DFT results

formula; space group; theory; remark; εs; experiment
orthorhombic TiSiO₄ (titanium orthosilicate); Cmmm; DFT (PBEsol); doubtful; 102.5; Ti0.5Si0.5O2 (alloy): static permittivity = 23 (sol-gel film calcined at 600 C, 0.5 kHz to 13 MHz, approximate)
tetragonal MgO (magnesium monoxide); P4₂/mnm; DFT (PBE); -; 5.7; MgO (Fm-3m): static permittivity = 9.64 (295 K, from infrared oscillator fit, infrared reflectivity fit)
LiNbO3-type lithium metatantalate; -; DFT-LDA; -; 38.1; static permittivity = 43.4 (congruent, 48.5% Li/(Li+Ta), bulk)
monoclinic ordered Sc₀.₅Ga₀.₅N; C2/m; DFT (PBE); -; 132.3; -
antifluorite dilithium selenide; -; DFT (PBE); -; 8.2; -
orthorhombic ordered Mg₀.₇₅Zn₀.₂₅S; Cmmm; DFT (PBEsol); -; 22.4; -
chalcopyrite silver gallium disulfide; I4̄2d; DFT (PBEsol); doubtful; 10.2; static permittivity = 8.41 (average over crystal directions)
rhombohedral InSSbTe₂; R3m; PBE+D3(BJ); doubtful; 105.5; -
cubic ordered CuI₀.₂₅Cl₀.₇₅; P4̄3m; DFT (PBEsol); doubtful: differences from other cells or methods may come from unequal k-meshes, smearings or other settings; 8.5; -
trigonal Al₂F₉Ga; P3̄m1; DFT (PBEsol); -; 5.3; -
rutile germanium(IV) oxide; -; DFT (PBE); doubtful; 15.4; static permittivity = 14.5 (single crystal, in the basal plane, infrared reflectance)
monoclinic BrCl₃H₈Li₄O₄; Pm; DFT (PBEsol); -; 9.7; -
rutile hafnium(IV) oxide; -; DFT (PBEsol); -; 26.1; HfO2 (phase not stated): static permittivity = 25 (bulk value)
tetragonal ordered ZrGe₀.₅Si₀.₅O₄; I4̄; DFT (PBEsol); -; 17.1; -
trigonal ordered AgGa₀.₅Al₀.₅O₂; P3̄m1; DFT (PBE); -; 11.1; -
orthorhombic Al₅As₆Ga; Pmm2; DFT (PBE); -; 12.3; -
rutile magnesium difluoride; -; r²SCAN+D4; -; 5.1; static permittivity = 5.165 (tetragonal, at 32.9 GHz)
tetragonal Ca₂N₂Zn; I4/mmm; r2SCAN meta-GGA; -; 14.1; -
Mg4SnSi3N8; P3m1; DFT (PBE); doubtful; 11.0; -
cubic Li₂O (dilithium oxide); Fm3̄m; DFT (PBEsol); -; 7.3; static permittivity = 8.1 (single crystal, 298 K)
tetragonal Br₂Cl₄Rb₂Sn; I4/mmm; DFT (PBEsol); -; 8.7; -
monoclinic H₂KN; -; DFT (PBE); -; 13.8; -
CuAu-ordered Al₀.₅Ga₀.₅N; -; PBEsol+D3(BJ)-ATM; -; 9.2; -
AlBP2; P-4m2; DFT (PBEsol); doubtful; 11.4; -